DFT results

KO4I (I41/a), (001) surface, 6.5 Å film by DFT (PBE) -> EA 5.18 eV
tungsten(IV) sulfide (WS2) (#194), 2D sheet, 5L by PBE+D3(BJ) -> EA 4.05 eV; vs measured: WS2 (R3m): electron affinity = 3.62 eV (film, 1 layer, inverse photoemission with UPS)
wurtzite AlSb (P63mc), (11-20) surface, 6.5 Å film by LAK -> EA 4.32 eV; vs measured: AlSb (zincblende, F-43m): electron affinity = 3.65 eV
ordered Cd0.5Mg0.5Te (#156), (11-20) slab, 4.6 Å slab by DFT (PBEsol) -> EA 3.20 eV
CuBiS2 (Pnma), (100) surface, 6.2 Å film by DFT (PBEsol) -> EA 3.52 eV
ZnCoBr4, sheet by MS2 -> EA 4.90 eV
zinc-blende GaN (F-43m), (110) surface, 9.7 Å film by WC -> EA 4.34 eV; vs measured: GaN (P63mc): electron affinity = 4.1 eV (n-type)
rhombohedral Bi2Se3 (R-3m), sheet, 2 layers by PBE+D3 -> EA 5.07 eV